Simulation summary

[PBE] Zn6MgO7 [C2/m]: crystallographic density D_x = 6.222 g/cc, mean NN distance = 2.148 Å, lattice parameter a = 10.13 Å, b = 3.057 Å, unit-cell parameter c = 9.161 Å, lattice parameter β (conventional cell) = 95.75 degrees
[PBEsol] TaCe3O6Cl3 [P6_3/m], +2.4% biaxial strain in the (0001) plane, other dimensions held: theoretical bandgap energy = 0.00 eV
[PBE] Ir: B_0 = 350 GPa [measured: bulk modulus = 355 GPa]
[HSE06@PBE] Zn2MgO3 [Cm], +2% biaxial strain in the (010) plane: theoretical bandgap energy = 2.99 eV [measured: Zn2MgO3 (alloy, P63mc): band gap = 3.99 eV (film, optical transmission)]